First-principles data

We ran DFT-HSE06 on AgTcO4F [P-1] and found that its calculated min. direct gap is 1.90 eV.
When PtAuSbO6 [C2/c] is calculated with DFT-r2SCAN, the calculated min. direct gap is 0.39 eV and the calculated band-gap energy (incl. SOC) is 0.35 eV.
We ran DFT-HSE06 on Tl2VIBr5 [Imm2] and found that its calculated min. direct gap is 1.34 eV and its calculated band-gap energy (incl. SOC) is 1.00 eV.
Experimentally, Cu2ZnGeSe4 (I-4) has a band gap of 1.38 eV (powder, diffuse reflectance). We ran GW (G₀W₀@HSE06) on stannite CZGeSe and found that its calculated min. direct gap is 1.12 eV.